Simulation summary

With BLYP, we obtain for WO3 [Pm-3m] a mean atomic volume of 14.5 Å3/atom. In the lab, WO3 (P21/c) shows a volume of 13.24 Å³/atom (diffraction).
With CHGNet 0.3.0 (machine-learned potential), we obtain for ordered Mg0.5Zn0.5Al2O4 [F-43m] (at 10 GPa) a mean atomic volume of 9.3 Å3/atom.
With DFT-PBEsol, we obtain for inverse perovskite Sr3SnO a mean atomic volume of 26.6 Å3/atom.
Calculations on ordered InP0.25As0.5Sb0.25 [R3m] with DFT-PBEsol yield a mean atomic volume of 29.0 Å3/atom.